{"compound": "bismuth monotelluride", "space_group": "No. 194", "measured": "BiTe (P-3m1): formation enthalpy = -34 kJ/mol (298 K, EMF of concentration cells)", "method": "rSCAN", "formation energy [eV per atom]": 0.13}
{"compound": "RbInBiH", "space_group": "No. 156", "system": "with the lattice vectors of RbGaBiH", "method": "MACE-MPA-0 (machine-learned potential)", "shear modulus (Hill average) [GPa]": 11.54, "Young's modulus (Hill average) [GPa]": 31.17, "elastic constant C11 [GPa]": 60.47, "elastic constant C12 [GPa]": 33.04, "elastic constant C13 [GPa]": 28.62, "elastic constant C33 [GPa]": 33.34}
{"compound": "Y3Ir", "space_group": "No. 63", "system": "at 8 GPa", "method": "r2SCAN", "volume [Å³ per atom]": 24.3}
{"compound": "antifluorite magnesium methanide", "system": "(001) in-plane biaxial strain of -1.5%", "method": "r2SCAN", "calculated smallest direct gap [eV]": 2.165}
{"compound": "HfIr5Al4", "space_group": "P4/mmm", "method": "LDA", "calculated band gap [eV]": 0.00}
{"compound": "ZrScC4", "space_group": "P6/mmm", "method": "WC", "remark": "doubtful: it includes the strain energy of another functional's geometry", "formation energy [eV per atom]": 0.49}
{"compound": "C14H8N2Se3", "space_group": "No. 29", "system": "at 2 GPa", "method": "DSH", "remark": "doubtful: differences from other cells or methods may come from unequal k-meshes, smearings or other settings", "calculated smallest direct gap [eV]": 2.449}
{"compound": "IrSbTe", "space_group": "No. 14", "method": "SCAN", "density of states within about 0.4 eV of the Fermi level [states/eV per atom]": 0.082}